Calculations on TiSi2O6 (No. 21) with PBEsol yield a volume of 15.9 Å³ per atom. With LDA, we obtain for Se (No. 152) (-1.5% biaxial strain in the (0001) plane) an energy relative to the unstrained cell of 2.331 meV/atom and a mean in-plane stress, positive in tension of -0.778 GPa. With PET-MAD-S 1.6 (machine-learned potential), we obtain for InGa3N2As2 (No. 6) (+2.25% biaxial strain in the (001) plane, other dimensions held) an energy relative to the unstrained cell of 12.79 meV/atom and a mean in-plane stress, positive in tension of 4.890 GPa. Calculations on AlB5N3As3 (No. 5) with PBE+D3(BJ) yield an electron effective mass of 0.54 electron masses. Calculations on GaVS2Se2 (P-4m2) with vdW-DF-cx yield a magnetic moment of 0.16 μB per atom. With GW (G₀W₀@PBE), we obtain for GaAlN2 (No. 156) (-1% biaxial strain in the (0001) plane) a calculated smallest direct gap of 4.362 eV. Calculations on Ga2NP (No. 187) with PBE+D3(BJ) (remark: doubtful: it relaxed to a cell whose proportions differ from the given one's by over 8%) yield a volume of 16.8 Å³ per atom. With LDA, we obtain for IrCu (No. 65) a density of states within about 0.2 eV of the Fermi level of 1.020 states/eV per atom and a mean Fermi velocity of 4.104 10⁵ m/s. With SevenNet-0 (machine-learned potential), we obtain for HfZr4C2N3 (No. 166) a formation energy of -1.44 eV per atom. As measured, unstrained AgBr (bromyrite, Fm-3m) has a density of 6.474 g/cm³. With PBE, we obtain for AgBr (F-43m) (+1% biaxial strain in the (001) plane) a density of 4.954 g/cm³, a mean distance to the nearest neighbour of 2.735 Å, a shortest distance from Br to its first shell of neighbours of 2.735 Å, a longest distance from Br to its first shell of neighbours of 2.735 Å and a strain normal to the (001) plane of -1.716 %. Calculations on Sc2GaAl3N6 (No. 8) with MACE-MPA-0 (machine-learned potential) yield a volume of 12.1 Å³ per atom. With BLYP, we obtain for GeSi3O8 (P3m1) an electron effective mass of 0.59 electron masses. Calculations on Sn2GeSi2 (No. 160) with PET-MAD-S 1.6 (machine-learned potential) yield an elastic constant C44 of 27.18 GPa, a Poisson's ratio (Hill average) of 0.283, a Vickers hardness (empirical estimate) of 4.511 GPa, a longitudinal speed of sound in a polycrystal of 4.638 km/s, a transverse speed of sound in a polycrystal of 2.549 km/s and an elastic Debye temperature of 283.9 K. Calculations on TiSnSe4 (P2/m) (-1% biaxial strain in the (100) plane) with r²SCAN+D3(BJ) yield a lattice constant a of 6.105 Å, a lattice constant b of 3.645 Å, a lattice constant c of 6.486 Å, a density of 5.551 g/cm³, a mean distance to the nearest neighbour of 2.594 Å and a shortest distance from Sn to its first shell of neighbours of 2.672 Å. Measurements on unstrained SnO2 (rutile, P42/mnm) find a highest zone-centre phonon of 782 cm⁻¹ (single crystal, B2g, Raman active). With PBE, we obtain for SnO2 (No. 136) (on the lattice of RuO2) (remark: without LO-TO splitting) a highest zone-center phonon of 922 cm⁻¹. With GFN1-xTB (tight binding), we obtain for CoPtNi2Si4 (Pm) (+2% biaxial strain in the (001) plane) (remark: doubtful: it relaxed to a cell whose proportions differ from the given one's by over 8%) an energy relative to the unstrained cell of 5.812 meV/atom and a mean in-plane stress, positive in tension of 3.077 GPa. Experimentally, AgI (P6mm) has a volume of 34.45 Å³/atom (diffraction). With GFN1-xTB (tight binding), we obtain for AgI-IV (remark: doubtful: it relaxed to a cell whose proportions differ from the given one's by over 8%) a volume of 31.4 Å³ per atom. Calculations on Hf2SnSiO8 (I-4m2) (-1% biaxial strain in the (001) plane) with r2SCAN yield a lattice constant a of 6.612 Å, a lattice constant c of 6.420 Å, a density of 7.476 g/cm³, a mean distance to the nearest neighbour of 1.827 Å, a shortest distance from Sn to its first shell of neighbours of 1.908 Å and a longest distance from Sn to its first shell of neighbours of 1.908 Å. Experimentally, Ag (Fm-3m) has a shear modulus of 28.6 GPa, a Young's modulus of 75 GPa (annealed), a C11 of 124 GPa (single crystal, 300 K), a C12 of 97.3 GPa (0 K, adiabatic), a C44 of 46.12 GPa (300 K, adiabatic) and a Poisson's ratio of 0.37 (fcc, 298 K). With GFN1-xTB (tight binding), we obtain for Ag a shear modulus (Hill average) of 22.05 GPa, a Young's modulus (Hill average) of 62.09 GPa, an elastic constant C11 of 131.3 GPa, an elastic constant C12 of 103.7 GPa, an elastic constant C44 of 30.15 GPa and a Poisson's ratio (Hill average) of 0.408. With PBE, we obtain for TaMoSSe3 (No. 156) (remark: doubtful: it includes the strain energy of another functional's geometry) a formation energy of -0.76 eV per atom. Calculations on Pd2FeCo (Pmm2) (on the lattice of Mn2FeCo) with LDA yield a density of states within about 0.2 eV of the Fermi level of 0.893 states/eV per atom, a mean Fermi velocity of 2.974 10⁵ m/s, a spin polarisation near the Fermi level of -19.14 % and a largest spin moment on one atom of 2.412 μB. As measured, SrBi2O6 (P-31m) has a volume of 15.77 Å³/atom (diffraction). With PBEsol, we obtain for SrBi2O6 (No. 162) a volume of 16.0 Å³ per atom. With optB88-vdW, we obtain for CsGeBrI2 (No. 25) an electron effective mass of 0.55 electron masses. With r2SCAN, we obtain for Ba4PdO6 (R-3c) (+2.4% biaxial strain in the (10-10) plane) a volume of 17.9 Å³ per atom.